Computed values

tetragonal Nb5Co3 [#123] by r2SCAN -> G 44 GPa, Young's modulus 121 GPa
hexagonal Fe2NiSb2 [#187] by r2SCAN -> net magnetic moment μ 0.00 Bohr magnetons per atom
monoclinic FeCo8Ir3B4 [#6] by r2SCAN -> enthalpy of formation -0.14 eV/atom
MgB50C2 [P222] by r2SCAN -> average volume per atom 7.4 Å^3/atom
trigonal TaW2N5 [#157] by r2SCAN -> average volume per atom 10.6 Å^3/atom
rhombohedral NaBiTc2O6 [#155] by SCAN -> largest local moment 1.50 μB, magnetization 0.00 T, ferromagnetic stabilization energy relative to the lowest competing magnetic order -269 meV per magnetic atom
orthorhombic CoTiW2S6 [#57] by r²SCAN+rVV10 -> average volume per atom 16.3 Å^3/atom
trigonal LaCu3Sb2 [#164] by a learned potential, harmonic, on a structure that the potential relaxed and DFT didn't -> lowest Γ-point optical phonon frequency from a machine-learned potential (negative if imaginary) 55 cm⁻¹, highest zone-centre mode wavenumber from an ML force field neglecting LO/TO splitting 190 cm⁻¹, minimum phonon frequency over cell-doubling q-points with a machine-learned interatomic potential (negative values denote imaginary frequencies) -31 cm⁻¹, wavenumber of the largest imaginary mode from a machine-learned force field (written as negative, 0 if absent) -31 cm⁻¹, upper limit of the phonon spectrum predicted by an ML potential 202 cm⁻¹
Mn2CoGe [Cm] by r2SCAN -> average volume per atom 13.1 Å^3/atom
hexagonal CuFeO2, start: r²SCAN by spin-polarised G₀W₀@r²SCAN -> G0W0 quasiparticle energy of the lowest unoccupied d level measured from EC (r2SCAN start) 0.00 eV
rhombohedral Ga3Ge2 [#166] by r2SCAN -> average volume per atom 21.4 Å^3/atom
monoclinic Ti2O3 [#5] by r²SCAN+U -> largest local moment 0.65 μB, magnetization 0.00 T, ferromagnetic stabilization energy relative to the lowest competing magnetic order -10.7 meV per magnetic atom
tetragonal Mn4AlSnGe [#129] by r2SCAN -> enthalpy of formation -0.12 eV/atom
orthorhombic NaLiS [#62] by r²SCAN+rVV10 -> enthalpy of formation -1.41 eV/atom
monoclinic CuCo2FeO5 [#8] by r²SCAN+U -> density ρ 5.74 g cm⁻³, formation energy ΔEcp relative to the most competing phases 143 meV/atom
monoclinic V3PdSb3 [#12] by r²SCAN+rVV10 -> density ρ 7.76 g cm⁻³, formation energy ΔEcp relative to the most competing phases 63 meV/atom, atomisation energy per atom 4.21 eV/atom, DOS(EF) 0.43 per eV per atom
trigonal CoPd2Be3 [#164] by r2SCAN -> density ρ 8.00 g cm⁻³, formation energy ΔEcp relative to the most competing phases 33 meV/atom, atomisation energy per atom 4.49 eV/atom, DOS(EF) 0.18 per eV per atom
monoclinic Ca2Y2O5 [#12] by r2SCAN -> net magnetic moment μ 0.00 Bohr magnetons per atom
monoclinic Ru4Si5O20 [#5] by r²SCAN+rVV10 -> computed band gap 0.22 eV
β-NaFeO2-type LiFeO2 by a study of an altermagnet's splitting in HSE06 (with r²SCAN+U's k-mesh correction) (remark: from a coarse k-mesh) -> HSE06 mean altermagnetic band splitting 0.022 eV
rhombohedral CaSi3S2 [#166] by r2SCAN -> enthalpy of formation -0.95 eV/atom
hexagonal YVO3 [#186] by r²SCAN+U -> average volume per atom 12.8 Å^3/atom [experiment: YVO3 (Pnma): volume = 11.14 Å³/atom (diffraction)]
tetragonal V3O4 [#109] by r²SCAN+U -> enthalpy of formation -2.41 eV/atom
orthorhombic LaSc3Si3 [#63] by r2SCAN -> density ρ 3.95 g cm⁻³, formation energy ΔEcp relative to the most competing phases 144 meV/atom, atomisation energy per atom 4.98 eV/atom, DOS(EF) 0.65 per eV per atom